First-principles data

formula	space group	system	method	remark	result	experiment
ZnBaO2	P3_121	-	HISS	-	volume 16.6 Å³ per atom	volume 17.00 Å³/atom (diffraction)
tetragonal HfSrO3	-	K_Sr defect, substitution level 1/6	PBEsol	doubtful: the moment doesn't fit the electron count, so bands are partly filled on this k-mesh	net spin magnetisation per cell 0.648 μ_B; largest atomic spin magnetic moment 0.049 μ_B	-
AlGa5AsSb5	P3m1	Ge_Ga defect (site 2 of 5), substitution level 1/15	LDA	doubtful: it includes the strain energy of another functional's geometry	substitution energy E_sub 0.88 eV	-
YLaGeSe	R3m	neutral V_Se defect, relative to the pure elements, supercell of 28 atoms	PET-OMat-S (machine-learned potential)	-	energy of formation 4.23 eV	-